Crystal; Symmetry; System; Theory; Remark; Result; measured
zinc-blende GaSb; F-43m; -; hybrid DFT (HSE06); -; calculated smallest direct gap 0.724 eV; band gap = 0.7 eV (ZnS type, 298 K)
ZrGeO4; Cmmm; -; LAK; -; calculated band gap 2.21 eV; -
Mo1 Se1 Te1; P-6m2; +3.6% biaxial strain in the (0001) plane; DFT (LDA); -; "energy relative to the unstrained cell 31.42 meV/atom; mean in-plane stress, positive in tension 6.379 GPa"; -
PZT 50/50 (Pb₂ZrTiO₆); P4/mbm; -; SevenNet-0+D3(BJ) (machine-learned potential); -; volume 13.3 Å³/atom; -
NaPO3; R3m; on the lattice of AgPO3; rev-vdW-DF2; -; "elastic constant C11 54.96 GPa; elastic constant C12 24.36 GPa; elastic constant C13 5.83 GPa; elastic constant C33 45.32 GPa; elastic constant C44 -4.52 GPa"; -
LaNi2BO6; R32; -; PBE+U; -; net moment 0.20 μB/atom; -
As2 K2 S6 Sn1; P-3; -; rev-vdW-DF2; -; energy of formation -0.72 eV/atom; -
WMo2ReS8; P-6m2; -; PET-OMat-S (machine-learned potential); doubtful: it includes the strain energy of another functional's geometry; energy of formation -0.70 eV/atom; -
Al2 As1 Ga2 P3; Amm2; +2.4% uniaxial strain along [010], other dimensions held; GLLB-SC; -; calculated smallest direct gap 2.157 eV; -
As1 Nb3 P2; Cm; Cm order with 50% unlike pairs; DFT-PBE; doubtful: it includes the strain energy of another functional's geometry; energy of formation -0.91 eV/atom; -
NaCl-type sodium hydride; -; -1.2% uniaxial strain along [001]; DFT-PBEsol; -; static permittivity 9.3; -
Al1 Br2 Cl2 Cu1; Cm; -1% uniaxial strain along [010]; PBE+D3(BJ); -; "lattice constant a 12.06 Å; lattice constant b 3.540 Å; lattice constant c 6.569 Å; density 3.846 g/cm³; mean distance to the nearest neighbour 2.400 Å; shortest distance from Cl to its first shell of neighbours 2.274 Å"; -
Co2 Ni2 Ru1 Si10; I4mm; -; DFT-PBE; -; density of states within about 0.4 eV of the Fermi level 0.289 states/eV per atom; -
Ge3Si5; R3m; -; DFT (r2SCAN); -; energy of formation 0.01 eV/atom; -
ordered MoS₁.₅Se₀.₅; -; free-standing 2D crystal, +1.2% biaxial strain in its plane; MS2; doubtful; electron affinity 4.79 eV; -
Li3Bi; P63/mmc; -; vdW-DF-C09; -; volume 21.3 Å³/atom; -
Au1 I2 Li1; R3m; -; DFT-PBEsol; -; calculated smallest direct gap 0.577 eV; -
ordered Sn₀.₅Si₀.₅O₂; C222₁; -; SevenNet-l3i5+D3(BJ) (machine-learned potential); -; volume 15.3 Å³/atom; -
In1 La2 Ru6 Si3; Pmm2; +1.5% uniaxial strain along [001]; DFT-PBEsol; -; "lattice constant a 3.698 Å; lattice constant b 5.557 Å; lattice constant c 10.18 Å; density 8.601 g/cm³; mean distance to the nearest neighbour 2.567 Å; shortest distance from La to its first shell of neighbours 3.157 Å"; -
Mg2Si; Fm-3m; -; DFT (LDA); -; "shear modulus (Hill average) 48.60 GPa; Young's modulus (Hill average) 114.7 GPa; elastic constant C11 125.5 GPa; elastic constant C12 26.85 GPa; elastic constant C44 48.11 GPa"; shear modulus = 47.6 GPa (Voigt average from measured stiffnesses), Young's modulus = 120 GPa (antifluorite), C11 = 121 GPa, C12 = 22 GPa, C44 = 46.4 GPa (single crystal, 298 K, adiabatic)
Cu5 Ni1 Sn2; Amm2; -; DFT (LDA); -; energy of formation -0.02 eV/atom; -
Tb₂Mn₂O₇ pyrochlore; -; -; PBE+U; -; energy of formation -2.89 eV/atom; -
Br1 Cl1 Cu1 Na1; R3m; -; MACE-MPA-0 (machine-learned potential); without LO-TO splitting; top optical phonon 193 cm-1; -
bcc molybdenum; -; -; DFT-PBEsol; -; volume 15.4 Å³/atom; volume = 15.57 Å³/atom (diffraction)
Ag1 Cu1 In1 Pt1; Pmmm; -; PET-OMat-S (machine-learned potential); -; bulk modulus 124 GPa; -
hexagonal germanium dioxide; -; -; DFT (LDA); without LO-TO splitting; top optical phonon 914 cm-1; highest zone-centre phonon = 960 cm⁻¹ (Raman)
As2 Na1; Fd-3m; -; PBEsol+D3(BJ); doubtful; density of states within about 0.2 eV of the Fermi level 0.263 states/eV per atom; -
Bi1 S3 Sb1; -; free-standing 2D crystal, +3% biaxial strain in its plane; HSE06@PBE; -; calculated smallest direct gap 1.748 eV; -
Mg1 Pb3 Se4; R-3m; -; DFT-PBE; -; "elastic constant C13 37.16 GPa; elastic constant C33 78.66 GPa; elastic constant C44 35.52 GPa; Poisson's ratio (Hill average) 0.281; longitudinal speed of sound in a polycrystal 3.414 km/s; transverse speed of sound in a polycrystal 1.883 km/s"; -
Na5 Rb1 S6; Amm2; +3% biaxial strain in the (010) plane, other dimensions held; WC; -; "hole mass (harmonic mean over directions) 1.284 m_e; energy relative to the unstrained cell 6.777 meV/atom; mean in-plane stress, positive in tension 1.344 GPa"; -
B2 ScRu; -; -1.5% biaxial strain in the (001) plane; DFT-PBE; without LO-TO splitting; top optical phonon 219 cm-1; -
brookite (titanium dioxide); -; -; DFT (r2SCAN); -; "lattice constant a 5.151 Å; lattice constant b 9.194 Å; lattice constant c 5.457 Å; density 4.105 g/cm³; mean distance to the nearest neighbour 1.889 Å; shortest distance from O to its first shell of neighbours 1.871 Å"; a = 5.138 Å (single crystal, 298 K, single-crystal X-ray diffraction, on the paper's own axes), density = 4.12 g/cm³ (brookite, X-ray)